- alpha-Al2O3 (R-3c): revPBE+D3 elastic constant C33 466 GPa, elastic constant C44 143 GPa, elastic constant C66 156 GPa; vs measured: C33 = 501 GPa (corundum, 298 K), C44 = 148 GPa (α (corundum), single crystal), C66 = 167 GPa (trigonal, single crystal)
- chalcopyrite-type zinc silicon diphosphide: revPBE+D3 elastic constant C33 144 GPa, elastic constant C44 73.7 GPa, elastic constant C66 71.6 GPa
- hcp holmium: r2SCAN+rVV10 elastic constant C33 90.4 GPa, elastic constant C44 29.9 GPa, elastic constant C66 29.4 GPa; vs measured: C33 = 80.15 GPa (α, hcp, single crystal, 300 K, adiabatic), C44 = 25.9 GPa (hexagonal, single crystal, 298 K)
- alpha-copper indium selenide: optB86b-vdW elastic constant C33 74.4 GPa, elastic constant C44 29.2 GPa, elastic constant C66 29.2 GPa
- c-boron monoarsenide: vdW-DF3-opt2 elastic constant C33 270 GPa, elastic constant C44 146 GPa, elastic constant C66 146 GPa; vs measured: C44 = 149 GPa (zinc blende, single crystal, 300 K, picosecond ultrasonics with literature bulk modulus)
- CaCu5-type LaNi5 (P6/mmm): HSE06+D3 elastic constant C33 249 GPa, elastic constant C44 62.4 GPa, elastic constant C66 52.3 GPa; vs measured: C33 = 230 GPa (hexagonal), C44 = 59.9 GPa (hexagonal)
- K2SO4 (dipotassium sulfate) (Pnma): revPBE elastic constant C33 21.0 GPa, elastic constant C44 6.3 GPa, elastic constant C66 13.6 GPa
- CsCl-type MgAg: optB88-vdW elastic constant C33 85.0 GPa, elastic constant C44 46.8 GPa, elastic constant C66 46.8 GPa; vs measured: C44 = 49.4 GPa (beta', single crystal, 200 K)
- manganese(II) aluminate spinel: HSEsol elastic constant C33 287 GPa, elastic constant C44 114 GPa, elastic constant C66 114 GPa; vs measured: C44 = 124.9 GPa (single crystal, Brillouin scattering)
- GdVO4 (gadolinium orthovanadate) (I4_1/amd): PBE+U elastic constant C33 283 GPa, elastic constant C44 41.9 GPa, elastic constant C66 15.4 GPa
- wurtzite cadmium(II) selenide: RPBE elastic constant C33 66.6 GPa, elastic constant C44 12.6 GPa, elastic constant C66 13.8 GPa; vs measured: C33 = 81.7 GPa, C44 = 13.2 GPa, C66 = 14.5 GPa (300 K)
- c-boron monophosphide: PBE+D3 elastic constant C33 351 GPa, elastic constant C44 194 GPa, elastic constant C66 194 GPa; vs measured: C44 = 160 GPa (293 K)
- tetragonal zircon bismuth vanadium tetraoxide: r2SCAN0 elastic constant C33 313 GPa, elastic constant C44 41.3 GPa, elastic constant C66 10.1 GPa
- rock-salt ZrN (Fm-3m): LAK elastic constant C33 520 GPa, elastic constant C44 121 GPa, elastic constant C66 121 GPa; vs measured: C44 = 138 GPa (295 K, neutron scattering)
- BiMn2O5 (Pbam): HSEsol elastic constant C33 312 GPa, elastic constant C44 89.2 GPa, elastic constant C66 76.3 GPa
- EuB6 (europium hexaboride) (Pm-3m): PBE+D3 elastic constant C33 456 GPa, elastic constant C44 66.1 GPa, elastic constant C66 66.1 GPa; vs measured: C44 = 60 GPa (single crystal, 200 K, ultrasonic)
- chalcopyrite zinc germanium diarsenide (I-42d): RPBE elastic constant C33 86.3 GPa, elastic constant C44 45.8 GPa, elastic constant C66 44.6 GPa
- rock-salt BaSe (Fm-3m): BEEF-vdW elastic constant C33 77.2 GPa, elastic constant C44 15.5 GPa, elastic constant C66 15.5 GPa
- skutterudite rhodium triantimonide: r2SCAN elastic constant C33 194 GPa, elastic constant C44 52.7 GPa, elastic constant C66 52.7 GPa
- BiCuOSe (bismuth copper selenium oxide) (P4/nmm): rVV10 elastic constant C33 89.1 GPa, elastic constant C44 20.4 GPa, elastic constant C66 35.5 GPa
- YCu2 (Imma): MS2 elastic constant C33 128 GPa, elastic constant C44 15.8 GPa, elastic constant C66 14.8 GPa
- eta-Ti4Ni2O: AM05 elastic constant C33 278 GPa, elastic constant C44 77.7 GPa, elastic constant C66 77.7 GPa
- BeAl2O4 (Pnma): PBEsol elastic constant C33 498 GPa, elastic constant C44 139 GPa, elastic constant C66 139 GPa
- cobalt triphosphide skutterudite: rVV10 elastic constant C33 295 GPa, elastic constant C44 108 GPa, elastic constant C66 108 GPa
- Fe2As (diiron arsenide) (P4/nmm): PBE+D3 elastic constant C33 305 GPa, elastic constant C44 21.0 GPa, elastic constant C66 64.0 GPa
- AlAs (aluminium arsenide): AM05 elastic constant C33 107 GPa, elastic constant C44 52.2 GPa, elastic constant C66 52.2 GPa; vs measured: C44 = 57.2 GPa (zinc blende, 300 K)
- Er (elemental erbium) (P6_3/mmc): r2SCAN+rVV10 elastic constant C33 91.7 GPa, elastic constant C44 31.9 GPa, elastic constant C66 30.3 GPa; vs measured: C33 = 85.54 GPa (hexagonal, single crystal, 298 K), C44 = 27.4 GPa (single crystal)
- L12 trinickel silicide: LDA elastic constant C33 374 GPa, elastic constant C44 156 GPa, elastic constant C66 156 GPa
- AlTi4N3 (P63/mmc): LAK elastic constant C33 392 GPa, elastic constant C44 171 GPa, elastic constant C66 162 GPa
- monoclinic copper germanium sulphide: vdW-DF-cx elastic constant C33 136 GPa, elastic constant C44 27.3 GPa, elastic constant C66 38.2 GPa
- Bi2Ge3O9 (P63/m): r2SCANh elastic constant C33 77.0 GPa, elastic constant C44 30.5 GPa, elastic constant C66 48.3 GPa
- Ni2SiO4 (Fd-3m): MS2 elastic constant C33 370 GPa, elastic constant C44 96.8 GPa, elastic constant C66 96.8 GPa; vs measured: C44 = 106 GPa (spinel, single crystal, 298 K)